Computed values

According to GGA-PBEsol, B1 In1 P2 in P4̄m2 has a crystal density of 4.449 g/cm3, an average distance from each atom to its closest neighbor of 2.165 angstrom, an a-axis lattice constant of 3.555 angstrom, a c lattice constant of 5.542 angstrom and an average B-site bond length (4 nearest neighbors) of 2.061 angstrom.

At the rev-vdW-DF2 level, Ge1 S2 Sc2 Te2 in R3m shows a crystal density of 4.347 g/cm3, an average distance from each atom to its closest neighbor of 2.623 angstrom, an a-axis lattice constant of 3.715 angstrom, a c lattice constant of 46.21 angstrom and an average Sc-site bond length (6 nearest neighbors) of 3.163 angstrom.

In the lab, Ca1 Sn1 (Cmcm) shows a = 4.81, b = 11.54, c = 4.35 Å (base-centered orthorhombic Cmcm, single crystal, single-crystal X-ray diffraction, on the paper's own axes). At the GGA-PBEsol level, Ca1 Sn1 in Cmcm shows a crystal density of 4.487 g/cm3, an average distance from each atom to its closest neighbor of 3.063 angstrom, an a-axis lattice constant of 4.741 angstrom, a unit-cell parameter b of 11.46 angstrom, a c lattice constant of 4.328 angstrom and an average Sn-site bond length (2 nearest neighbors) of 2.913 angstrom.

According to GGA-PBE, F6 Fe1 Li1 Tl2 in P3̄m1 has a crystal density of 5.936 g/cm3, an average distance from each atom to its closest neighbor of 2.188 angstrom, an a-axis lattice constant of 6.056 angstrom, a c lattice constant of 5.158 angstrom and an average Tl-site bond length (12 nearest neighbors) of 3.142 angstrom.

At the GGA-PBEsol level, Co1 Ge2 Ni1 Pd2 in P6̄m2 shows a crystal density of 10.17 g/cm3, an average distance from each atom to its closest neighbor of 2.466 angstrom, an a-axis lattice constant of 4.069 angstrom, a c lattice constant of 5.417 angstrom and an average Co-site bond length (3 nearest neighbors) of 2.349 angstrom.

According to GGA-PBEsol, As1 Bi1 In1 Sb1 in R3m has a crystal density of 8.038 g/cm3, an average distance from each atom to its closest neighbor of 2.942 angstrom, an a-axis lattice constant of 4.124 angstrom, a c lattice constant of 21.90 angstrom and an average In-site bond length (6 nearest neighbors) of 3.074 angstrom.

According to GGA-PBEsol, As1 Cu1 Rh1 Sb1 in P3m1 has a crystal density of 8.636 g/cm3, an average distance from each atom to its closest neighbor of 2.557 angstrom, an a-axis lattice constant of 3.917 angstrom, a c lattice constant of 5.255 angstrom and an average Rh-site bond length (8 nearest neighbors) of 2.597 angstrom.

Experiment gives AgCl (NaCl type, Fm-3m) a density of 5.57 g/cm³. At the GGA-PBEsol level, silver chloride (AgCl) in I4₁/amd shows a crystal density of 5.088 g/cm3 and an a-axis lattice constant of 6.256 angstrom.